LiCuF2 [P4/mmm, #123]; PBE; V/N 11.1 A^3/atom
Al3PAs2 [I-4m2], -1.5% uniaxial strain along [100]; PBE; V/N 22.4 A^3/atom
ordered ZnS0.5Te0.5 [R3m, #160], +0.8% biaxial strain in the (0001) plane; Stillinger-Weber (force field); V/N 24.5 A^3/atom
Cu3In2AlO6 [C2/m, #12], +2% biaxial strain in the (001) plane; SevenNet-0 (machine-learned potential); V/N 13.2 A^3/atom
TaTiSi2 [Cmmm, #65]; r2SCAN; V/N 15.1 A^3/atom
LiAgAuSn [F-43m, #216]; r2SCAN; V/N 18.0 A^3/atom
BiGaO3 [R3c, #161], -0.75% biaxial strain in the (0001) plane; PET-OMAD-S (machine-learned potential); V/N 11.9 A^3/atom
HgI [P63mc]; r2SCAN+D3(BJ); V/N 38.4 A^3/atom; vs observed: HgI (I4/mmm): volume = 34.92 Å³/atom (150 K, diffraction)
bcc Nb, at 6 GPa; vdW-DF-cx; V/N 17.0 A^3/atom; vs observed: Nb (Im-3m) at ambient pressure: volume = 18.07 Å³/atom (diffraction)
alpha-Al; LDA; V/N 15.7 A^3/atom; vs observed: volume = 16.60 Å³/atom (diffraction)
HfZr2SnS8 [C2/m, #12], -3% biaxial strain in the (001) plane; PET-OMAD-S+D3(BJ) (machine-learned potential); V/N 20.4 A^3/atom
eta-AuSn4 [Ccce, #68]; SevenNet-0 (machine-learned potential); V/N 26.5 A^3/atom; vs observed: AuSn4 (Aea2): volume = 24.84 Å³/atom (diffraction)
MoPt2-type VNi2, +2% uniaxial strain along [100]; PBEsol; V/N 11.1 A^3/atom; vs observed: unstrained VNi2 (Immm): volume = 11.57 Å³/atom (diffraction)
Al4PAsSb2 [R3m, #160]; SevenNet-l3i5 (machine-learned potential); V/N 26.0 A^3/atom
Hf3TiAl2C2 [P3m1], -1.5% biaxial strain in the (10-10) plane; PET-MAD-S 1.6 (machine-learned potential); V/N 15.4 A^3/atom
LiFeNO4 [Pnma, #62]; LDA (remark: not the ground state); V/N 8.7 A^3/atom
Ce3In [Pm-3m, #221]; SevenNet-l3i5 (machine-learned potential); V/N 28.1 A^3/atom
In6As3SbP2 [P31m, #157]; PBEsol; V/N 28.1 A^3/atom
Fe2Mo [P63/mmc, #194], +1% uniaxial strain along [11-20]; EAM (force field); V/N 13.2 A^3/atom
In3Ga2AsSb4 [R3m]; PBE; V/N 32.5 A^3/atom
ordered In0.75Al0.25N [Pm, #6], -3% biaxial strain in the (001) plane; PET-OMAD-S (machine-learned potential); V/N 13.6 A^3/atom
HfZrSi2O8 [C222, #21]; PBEsol; V/N 11.3 A^3/atom
WN2 [P63/mmc, #194]; PET-OMat-S (machine-learned potential); V/N 9.7 A^3/atom; vs observed: WN2 (R-3m): volume = 13.18 Å³/atom (diffraction)
AgGa4 [Ccce]; PET-OMat-S (machine-learned potential); V/N 19.4 A^3/atom
MgCo6P4 [P-6m2, #187]; PBEsol; V/N 11.0 A^3/atom; vs observed: volume = 11.62 Å³/atom (diffraction)
NiAs-type PtPb, +0.5% biaxial strain in the (10-10) plane; PBE; V/N 23.1 A^3/atom; vs observed: unstrained PtPb (P63/mmc): volume = 21.49 Å³/atom (diffraction)
ordered In0.75Ga0.25As [Amm2, #38], at 8 GPa; MACE-MPA-0 (machine-learned potential); V/N 25.2 A^3/atom
ordered Cd0.5Zn0.5Cl2 [I-4, #82], -0.5% biaxial strain in the (100) plane; PBEsol; V/N 27.6 A^3/atom
CaZrO2I2 [P4mm, #99], at 2 GPa; MACE-MPA-0+D3(BJ) (machine-learned potential); V/N 20.8 A^3/atom
HoTb2Ni4Ge4 [Immm]; PBE; V/N 16.9 A^3/atom
TiW2NbSi4 [Pmm2, #25]; SevenNet-l3i5 (machine-learned potential); V/N 15.0 A^3/atom
BaZnVO4 [I4mm, #107]; LDA; V/N 13.4 A^3/atom